First-principles data

LaNbO₄ (lanthanum niobium oxide) (P-4m2) by SevenNet-l3i5 (machine-learned potential) -> average volume per atom 13 Å3/atom; vs measured: LaNbO4 (C2/c): volume 13.85 Å³/atom (diffraction)
Ca2IrNiO6 (P21/c) by PBE+U -> largest single-site spin moment (m_max) 1.760 Bohr magnetons
TaNb₂N₃ (tantalum niobium nitride) (Immm) by GGA-PBE -> electronic density of states near the Fermi level (within about 0.2 eV) 0.463 states/eV per atom
YAlGa₂N₄ (yttrium aluminum gallium nitride) (Pm) by PET-OMat-S+D3(BJ) (machine-learned potential) -> shear modulus (VRH average) 63.44 GPa, Young's modulus (Voigt–Reuss–Hill average) 167.1 GPa
rock salt CdTe (Fm-3m) by PW91 (remark: without LO-TO splitting) -> highest-frequency Γ mode without LO–TO splitting 71 cm-1; vs measured: CdTe (F-43m): highest zone-centre phonon 141 cm⁻¹ (Raman scattering)
Li₂PbTiO₄ (lithium lead titanium oxide) (I-4m2) by GGA-PBE -> calculated smallest direct gap 1.441 eV
ordered AlP₀.₅Sb₀.₅ (R3m), under 4 GPa pressure by GGA-PBEsol (remark: doubtful: the gap is so narrow that the bands may be inverted) -> hole conductivity effective mass (directional harmonic mean) 0.233 m_0
Ti₄S₄SeTe₃ (Pm) by r²SCAN+D3(BJ) -> heat of formation -1.1 eV atom⁻¹
4H-SiC (P6₃mc), initial space group P63mc, form 2 by GGA-PBEsol -> mass per unit volume 3.204 g/cm3, avg. NN distance r_NN 1.888 Å, unit-cell parameter a 3.083 Å, lattice constant c 10.09 Å, shortest interatomic distance involving Si 1.887 Å; vs measured: density 3.21 g/cm³ (mixed 4H and 6H, ceramic, sintered with 1.5 wt% C added, about 0.6 wt% O in powder), a = 3.081, c = 10.085 Å (4H)
Ba₂YInSe₅ (barium yttrium indium selenide) (Cmc2₁), biaxially strained by +1% in the (001) plane, cell otherwise fixed by GLLB-SC -> calculated band gap E_g 2.4 eV; vs measured: unstrained Ba2YInSe5 (Cmc21): band gap 2.31 eV (powder, diffuse reflectance)
Ba₂AgSb (barium silver antimonide) (Fm-3m), under +2.25% shear between [110] and [001] by GGA-PBE -> E_strained − E_unstrained 0.917 meV atom⁻¹, shear component of the stress tensor 0.357 GPa
In₂GaP₂Sb (P3m1), constrained to the In₂GaAs₂Sb lattice by GGA-PBEsol -> calculated band gap E_g 0.0 eV